Computed values

- columbite magnesium niobate: HSE06 hybrid DFT calculated bandgap 5.20 eV; vs measured: optical gap = 4.2 eV (single crystal, 15 K, optical absorption edge)
- triclinic PdTeSe$_{3}$ in No. 2: HSE06 hybrid DFT calculated bandgap 0.57 eV
- cubic erbium manganese oxide (Er$_{2}$Mn$_{2}$O$_{7}$) in No. 227: HSE06 hybrid DFT (remark: 4f levels left out) calculated bandgap 2.69 eV
- rhombohedral barium strontium vanadium oxide (Ba$_{2}$SrV$_{2}$O$_{8}$) in No. 166: HSE06 hybrid DFT calculated bandgap 5.38 eV
- La3Cr4AmO12 in Pm: HSE06 hybrid DFT calculated bandgap 3.07 eV
- cesium thorium fluoride Cs2ThF6 in Immm: HSE06 hybrid DFT calculated bandgap 8.53 eV
- tetragonal cesium rubidium telluride (CsRb$_{3}$Te$_{2}$) in No. 115: HSE06 hybrid DFT calculated bandgap 2.58 eV
- rhombohedral lanthanum ruthenium bromide (La$_{7}$RuBr$_{12}$) in No. 148: r2SCAN+rVV10 calculated bandgap 0.36 eV
- Cs3Cu2Cl7 in Ccce: HSE06 hybrid DFT calculated bandgap 2.60 eV
- rutile-like manganese dicyanamide: HSE06 hybrid DFT calculated bandgap 4.91 eV
- CuBe2Cl6 in C2/c: HSE06 hybrid DFT calculated bandgap 2.86 eV
- rhombohedral Hf-Zn compound HfZn$_{3}$ in No. 166: r2SCAN meta-GGA calculated bandgap 0.00 eV
- rhombohedral RhBO$_{3}$ in No. 167: HSE06 hybrid DFT calculated bandgap 3.14 eV
- orthorhombic Sc-Hf-In compound ScHf$_{4}$In in No. 65: r2SCAN meta-GGA calculated bandgap 0.00 eV
- monoclinic magnesium sulfite (MgSO$_{3}$) in No. 14: HSE06 hybrid DFT calculated bandgap 6.72 eV
- orthorhombic CsCuBrF$_{2}$ in No. 63: r2SCAN meta-GGA calculated bandgap 0.82 eV